formula	symmetry	case	functional	remark	result	measured
WNi3	P63/mmc	(0001) surface, 8.4 Å film	vdW-DF-cx	-	work function Φ 4.9 eV	-
In3Sn3Se8	R-3m	neutral He interstitial, 28-atom cell	r2SCAN	-	average DOS within approximately ±0.4 eV of the Fermi level 0.358 states/eV per atom	-
Nb2WMo	No. 123	-	r2SCAN	-	calculated bandgap 0.0 eV	-
(11-20)-oriented LaYSeS surface	No. 160	12.1 Å thick film	PBEsol	-	work function Φ 2.5 eV	-
ZrSSe	No. 31	2D slab, 5-layer	TASK	doubtful: the result may owe much to the strain of another method's geometry	calculated direct band gap 1.466 eV	-
(001)-oriented Ca2Pd2Au3 surface	No. 12	12.8 Å thick film	PBEsol	-	average DOS within approximately ±0.2 eV of the Fermi level 0.373 states/eV per atom	-
(110)-oriented Cr3Pd2 surface	No. 139	3.9 Å thick film	PBEsol	doubtful: the cells may be in different spin or electronic states, so their differences needn't come from the stated change	work function Φ 5.0 eV	-
YbPdIr	Imma	-	SCAN	-	heat of formation -0.9 eV/atom	-
monoclinic Ag2CO3	-	substitutional platinum on the silver site (Pt_{Ag}), 1 in every 12 substituted	WC	doubtful: it includes the strain energy of another functional's geometry	substitution energy 1.3 eV	-
NaAg2Bi3ZrS8	No. 12	-	r2SCAN	-	heat of formation -0.8 eV/atom	-
(100)-oriented AgSO4 surface	No. 82	5.9 Å thick film	MS-PBEl	-	work function Φ 7.2 eV	-
(11-20)-oriented CaLaNi4Ge2 surface	No. 187	8.1 Å thick film	HSE06	doubtful: it includes the strain energy of another functional's geometry	E_surf 1.4 J/m^2	-
AuAg2SiSe4	I-42m	-	PET-MAD-S 1.6 (machine-learned potential)	-	lowest ω_opt(Γ) (< 0 if imaginary) 19.49 cm-1	-
Sc4TaPN4	No. 71	-	r2SCAN	-	mass density 5.974 g/cm3; average nearest-neighbor distance ⟨dNN⟩ 2.240 Å; unit-cell edge length a 3.224 Å; cell length b 4.724 Å; c lattice constant 16.34 Å; mean nearest-neighbour (NN) distance of nitrogen for a coordination number of 6 2.291 Å	-
Hf3Zr3CoIn2	P-62m	-	LDA	doubtful: it includes the strain energy of another functional's geometry	heat of formation -0.3 eV/atom	-
MgLa2HfO6	No. 148	-	r2SCAN	-	harmonic mean of the directional hole effective masses 1.101 m₀	-
SrGa4O7	No. 15	substitutional mercury on the gallium site (Hg_{Ga}) (site 1 of 2), 1 in every 8 substituted	SevenNet-l3i5 (machine-learned potential)	-	substitution energy 5.4 eV	-
Au4Ag2Li2Cd	No. 12	-	PBEsol	-	average DOS within approximately ±0.4 eV of the Fermi level 0.262 states/eV per atom; ΔH_mix relative to Au4Ag2Li3 (C2/m) and Au4Ag2Cd3 (C2/m) -12.22 meV per atom	-
(100)-oriented Sr2Cu2Zn surface	No. 71	4.2 Å thick film	HSE06	doubtful	average DOS within approximately ±0.2 eV of the Fermi level 0.403 states/eV per atom	-
wurtzite GaP	-	-	DD-PBE0	-	calculated widest gap in the density of states around EF 1.935 eV; calculated highest occupied to lowest unoccupied eigenvalue gap 1.935 eV	GaP (P63mc): band gap 2.19 eV (nanostructure, film, 10 K, photoluminescence excitation)
(11-20)-oriented Ti2V2C3N surface	No. 166	7.4 Å thick film	r2SCAN	-	average nearest-neighbor distance ⟨dNN⟩ 2.009 Å; separation of the film's two opposite outermost atomic planes 5.980 Å; minimum atomic pair distance r_min 1.913 Å	-
(10-10)-oriented CoPdSn2 surface	No. 164	3.4 Å thick film	PBEsol	-	average nearest-neighbor distance ⟨dNN⟩ 2.516 Å; separation of the film's two opposite outermost atomic planes 1.775 Å; minimum atomic pair distance r_min 2.488 Å	-
VRh3	No. 221	substitutional silicon on the rhodium site (Si_{Rh}), 1 in every 24 substituted	PBEsol	-	average DOS within approximately ±0.4 eV of the Fermi level 0.775 states/eV per atom	-
(11-20)-oriented MgCd3STe3 surface	No. 156	8.9 Å thick film	HSE06	-	E_surf 0.2 J/m^2	-